According to r2SCAN+rVV10, monoclinic C₆Br₄O₆Ru₂ [C2/m] (external pressure of 0.5 GPa) has a volume per atom of 18 Å3/atom.
At the r2SCAN level, trigonal ordered Ga₀.₈₇₅Al₀.₁₂₅N [P3m1] shows a volume per atom of 11 Å3/atom.
At the r2SCAN level, trigonal SnZrScN [P-3m1] shows a volume per atom of 17 Å3/atom.
When HgTe (F-43m) is measured, the volume is 33.85 Å³/atom (diffraction). At the PBEsol level, cubic mercury telluride [F-43m] shows a volume per atom of 35 Å3/atom.
According to rev-vdW-DF2, monoclinic SnSSe [P2₁/m] has a volume per atom of 25 Å3/atom.
At the PBEsol level, trigonal Mo₄W₂Nb₃ [P-3m1] shows a volume per atom of 16 Å3/atom.
According to r2SCAN+rVV10, monoclinic Pb₄Te₄SeS [P2/m] has a volume per atom of 31 Å3/atom.
According to r2SCAN+D3(BJ)-ATM, orthorhombic Ga₃InPSb₂As [Pmm2] (uniaxial strain ∥ [001]: -3%) has a volume per atom of 26 Å3/atom.
At the HSE06 level, FeIr3 [P4/mmm] (+3.6% biaxial strain in the (110) plane) shows a volume per atom of 15 Å3/atom.
According to PET-MAD-S 1.6 (machine-learned potential), B3PAsSb [P3m1] (-2.25% biaxial strain in the (0001) plane) has a volume per atom of 14 Å3/atom.
At the LDA level, HfZrGa2 [Amm2] shows a volume per atom of 18 Å3/atom.
At the r2SCAN level, rhombohedral Zn₂Hg₂CdTe₅ [R3m] shows a volume per atom of 33 Å3/atom.